PtNi [R-3m] by PBEsol => density 16.18 g/cm³, mean distance to the nearest neighbour 2.606 Å, lattice constant a 2.678 Å, lattice constant c 12.58 Å, mean distance from the Ni site to its 12 nearest neighbours 2.642 Å
ordered GeS0.5Se0.25Te0.25 [Pm], +2% biaxial strain in the (001) plane by rev-vdW-DF2 => energy relative to the unstrained cell 4.592 meV/atom, mean in-plane stress, positive in tension 1.489 GPa
Ti3Si [P4_2/n] by r2SCAN => volume 16 Å³ per atom
MnSnS2 [C2/m] by PET-OMat-S (machine-learned potential) => bulk modulus 63 GPa
B2 CoAl [Pm-3m] by MACE-MPA-0 (machine-learned potential) => longitudinal speed of sound in a polycrystal 7.475 km/s, transverse speed of sound in a polycrystal 4.339 km/s, elastic Debye temperature 633.7 K; vs lab value: Debye temperature 630 K (calorimetric, adiabatic low-temperature calorimetry)
Cs2HgPBr6 [P4/mmm] by SevenNet-l3i5 (machine-learned potential) => shear modulus (Hill average) 11.32 GPa, Young's modulus (Hill average) 29.40 GPa, elastic constant C11 52.89 GPa, elastic constant C12 19.44 GPa, elastic constant C13 12.22 GPa, elastic constant C33 33.75 GPa
ordered Cd0.2Hg0.8S [R3m] by LDA => calculated band gap 0.0 eV
ordered Ta0.5Nb0.5O2 [Pmmm] by vdW-DF-C09 (remark: doubtful: it includes the strain energy of another functional's geometry) => formation energy -2.8 eV per atom
hawleyite (cadmium sulfide) by Stillinger-Weber (force field) => shear modulus (Hill average) 41.66 GPa, Young's modulus (Hill average) 101.8 GPa, energy relative to the wurtzite structure 0.00 meV/atom, Poisson's ratio (Hill average) 0.222, longitudinal speed of sound in a polycrystal 4.913 km/s, transverse speed of sound in a polycrystal 2.937 km/s; vs lab value: CdS (P63mc): Young's modulus 42 GPa, Poisson's ratio 0.364 (isotropic average of measured elastic constants), longitudinal speed of sound 4.5 km/s (300 K); CdS (hexagonal, P63mc): shear modulus 15 GPa (polycrystal, 293 K); CdS (hexagonal, point group 6mm, P63mc): transverse speed of sound 1800 m/s (single crystal, shear mode)
TiVO4 [I-4m2], at 16 GPa by PBEsol => change in volume -9.480 %
ordered Hf0.5Zr0.5TaSi2 [Pmm2], -1% biaxial strain in the (001) plane by rev-vdW-DF2 => volume 17 Å³ per atom
Ni3Cu3Sn2 [Pmm2] by r2SCAN => longest distance from Ni to its first shell of neighbours 2.724 Å
ordered W0.2Mo0.8C [Amm2], +0.8% biaxial strain in the (001) plane by PBEsol => density of states within about 0.2 eV of the Fermi level 0.205 states/eV per atom, energy relative to the unstrained cell 3.323 meV/atom, mean in-plane stress, positive in tension 6.539 GPa
Au2CuSn3 [P63/mmc] by PET-MAD-S 1.6 (machine-learned potential) => formation energy -0.1 eV per atom
molybdenum trioxide, 2D sheet, +1.5% biaxial strain in its plane by PBEsol => hole mass (harmonic mean over directions) 1.217 m_e, energy relative to the unstrained cell 3.173 meV/atom
lithium chromium oxide [C2/m] by rigid-ion Morse (force field) (remark: doubtful: it relaxed to a cell whose proportions differ from the given one's by over 8%) => volume 9 Å³ per atom; vs lab value: LiCrO2 (R-3m): volume 8.76 Å³/atom (diffraction)
ordered W0.25Mo0.75S2 [Pmm2] by r²SCAN+D3(BJ) => lattice constant a 3.169 Å, lattice constant b 12.34 Å, lattice constant c 5.490 Å, density 5.632 g/cm³, mean distance to the nearest neighbour 2.400 Å, shortest distance from W to its first shell of neighbours 2.397 Å
CdZnSeO [I212121] by MACE-MPA-0 (machine-learned potential) => lowest optical phonon at the zone centre (negative if imaginary) 56.74 cm⁻¹
potassium metaantimonate [Pnma], +2.4% biaxial strain in the (100) plane by PBE+D3 (remark: doubtful: the gap is so narrow that the bands may be crossed or inverted) => calculated band gap 0.1 eV
InB7N8 [Cm] by PET-OMAD-S+D3(BJ) (machine-learned potential) => lowest optical phonon at the zone centre (negative if imaginary) 53.55 cm⁻¹
PtNiAl3 [P3m1], -1% biaxial strain in the (11-20) plane by optB88-vdW => density of states within about 0.2 eV of the Fermi level 0.208 states/eV per atom
HfSn3O8 [P-42m], at 2 GPa by PBEsol => volume 11 Å³ per atom
ordered Ga1.5Al0.5O3 [R3], +3% biaxial strain in the (0001) plane, other dimensions held by PBE => calculated band gap 2.3 eV; vs lab value: Ga1.5Al0.5O3 (alloy, monoclinic beta, C2/m): band gap 5.15 eV (film, XPS energy loss onset)
hexagonal gallium phosphide, -1.2% uniaxial strain along [11-20] by GW (G₀W₀@PBEsol) => calculated band gap 2.0 eV; vs lab value: GaP (P63mc): band gap 2.19 eV (nanostructure, film, 10 K, photoluminescence excitation)
Sr3CdFe2O6 [C2/m] by SCAN => magnetic moment 0.6 μB per atom
titanium monosulfide [Pnma], on the lattice of TiSe by PBEsol => mean distance to the nearest neighbour 2.459 Å, mean distance from the S site to its 6 nearest neighbours 2.590 Å
3C-germanium carbide, +2% biaxial strain in the (001) plane, other dimensions held by GFN1-xTB (tight binding) => energy relative to the unstrained cell 11.06 meV/atom, mean in-plane stress, positive in tension 6.826 GPa
ordered Ge0.2Si0.8 [C2/m] by HSE06@PBE => calculated band gap 1.1 eV; vs lab value: Ge0.2Si0.8 (alloy, amorphous): optical gap 1.62 eV (film, hydrogenated (a-Si1-xGex:H), glow discharge)
InAl2PAs2 [Imm2] by HSE06@PBE => calculated smallest direct gap 2.023 eV
ordered GaAs0.8Sb0.2 [R3m] by vdW-DF-C09 => volume 25 Å³ per atom
VPt3 [Pm-3m] by PBEsol => volume 14 Å³ per atom; vs lab value: volume 14.59 Å³/atom (diffraction)
Sn9Si7 [Cmm2], +1.6% biaxial strain in the (001) plane by MACE-MPA-0 (machine-learned potential) => energy relative to the unstrained cell 2.903 meV/atom, mean in-plane stress, positive in tension 1.012 GPa